Simulation summary

Compound  Symmetry  Method  Remark  ΔHf [eV/atom]  observed
tetragonal Sb₂S₂Te  #139  DFT-r2SCAN  -  -0.01  -
trigonal NaAg₂Br₂I  #156  DFT-PBEsol  -  -0.74  -
CaF2-type platinum dialuminide  -  MS2  -  -0.86  formation enthalpy = -252 kJ/mol (quoted from the de Boer and Pretorius compilations)
orthorhombic TiNb₅N₆  #65  SevenNet-0 (machine-learned potential)  -  -1.09  -
PbSnSSe  Amm2  DFT (LDA)  doubtful: it includes the strain energy of another functional's geometry  -0.47  -
VWN2  P4/mmm  SevenNet-l3i5 (machine-learned potential)  -  -0.45  -
hexagonal Lu₃Fe₆Ni₂Al  #194  DFT-PBE  -  -0.23  -
AuZn2Ga2  Ccc2  PBEsol+D3(BJ)  doubtful: it includes the strain energy of another functional's geometry  0.03  -
wurtzite-stannite copper zinc tin sulphide  -  SCAN  doubtful: it includes the strain energy of another functional's geometry  -0.55  Cu2ZnSnS4 (I-4): formation enthalpy = -467.6 kJ/mol
tetragonal HfGeSi₂O₈  #119  DFT-r2SCAN  -  -2.68  -
trigonal Ag₃In  #164  PET-MAD-S 1.6 (machine-learned potential)  -  0.03  -
rhombohedral CuGaAl  #166  RPBE  doubtful: it includes the strain energy of another functional's geometry  -0.03  -
tetragonal yttrium orthotantalate (YTaO₄)  #115  DFT-r2SCAN  doubtful: it includes the strain energy of another functional's geometry  -3.36  YTaO4 (M' monoclinic, P2/c): formation enthalpy = -2067 kJ/mol, or -3.571 eV/atom (powder, 298 K, oxide melt solution calorimetry with literature oxide enthalpies)
orthorhombic ordered Sc₀.₅Al₀.₂₅In₀.₂₅N  #69  PET-OMat-S (machine-learned potential)  -  -1.11  -
hexagonal MoNbTe₄  #187  DFT (LDA)  -  -0.37  -
tetragonal InZrCN  #123  AM05  -  -0.23  -
trigonal ordered Cd₀.₅Hg₀.₅Se₀.₅Te₀.₅  #156  PET-OMAD-S (machine-learned potential)  -  -0.31  -
tetragonal Pt₂CoNi  #119  DFT-PBE  doubtful: it includes the strain energy of another functional's geometry  -0.04  -
tetragonal PrMn₄Co₈  #139  DFT-PBE  -  0.06  -
tetragonal ordered W₀.₅Mo₀.₅O₃  #103  DFT-PBE  -  -2.04  -
cubic Ni₂AgSn  #216  MACE-MPA-0 (machine-learned potential)  -  0.10  -
In2TeSe  R3m  optB88-vdW  -  -0.39  -
HfTi2TaN4  P3m1  PET-OMAD-S (machine-learned potential)  -  -1.74  -
tetragonal RuCoPtSi₆  #107  DFT-PBEsol  doubtful: it includes the strain energy of another functional's geometry  -0.47  -